Computed values

When orthorhombic Nb-W-Ru-Cu compound NbWRuCu [#25] is calculated with DFT (PBEsol), the density of states within about 0.2 eV of the Fermi energy is 0.789 states/eV per atom, the mean Fermi speed is 3.485 10⁵ m/s, the direction-averaged ωp is 4.770 eV and the ⟨ρλ⟩ (orientational average) is 9.627 10⁻¹⁶ Ω m².

We ran DFT (PBEsol) on rhombohedral Mn5S2Te3 [#160] (in the Zn5S2Te3 lattice) and found that its density of states within about 0.2 eV of the Fermi energy is 0.743 states/eV per atom, its degree of spin polarisation around EF is -21.16 % and its highest spin magnetic moment among all atomic sites is 4.116 Bohr magnetons.

When monoclinic Cu2SeSnTe3Zn [#8] (+3% biaxial strain parallel to (001)) is calculated with DFT (PBEsol), the density of states within about 0.2 eV of the Fermi energy is 0.100 states/eV per atom, the elastic strain energy is 8.785 meV/atom and the average in-plane stress (σxx + σyy)/2 (tensile > 0) is 1.707 GPa.

We ran DFT (PBEsol) on Rb2LiSb [F-43m] and found that its volumetric mass density is 3.791 g/cc, its mean nearest-neighbor separation is 3.493 Å, its lattice parameter along the a axis is 8.067 Å and its average distance from the Rb site to its 8 nearest neighbors is 3.493 Å.

We ran r2SCANh on tetragonal silver thioaluminate [#115] and found that its calculated band-gap energy is 2.75 eV. Experiment gives AgAlS2 (I-42d) a band gap of 3.13 eV (single crystal, room-temperature gap).

We ran r2SCAN+rVV10 on rhombohedral lanthanum iron oxide (-1% uniaxial deformation along [0001]) (remark: doubtful: the average over energy may be far from the value at the Fermi level itself, and can even change the other way) and found that its density of states within about 0.2 eV of the Fermi energy is 0.237 states/eV per atom.

We ran DFT (PBEsol) on trigonal cesium thallium tin fluoride CsTlSnF6 [#149] and found that its shear modulus (VRH average) is 5.13 GPa, its Young's modulus E in the Hill approximation is 13.87 GPa, its C11 is 32.63 GPa, its C12 is 24.90 GPa, its C13 is 9.92 GPa and its C33 is 12.89 GPa.

We ran PET-OMat-S (machine-learned potential) on trigonal Ni-Li-Cu compound Ni8Li3Cu [#164] and found that its incompressibility is 125 GPa.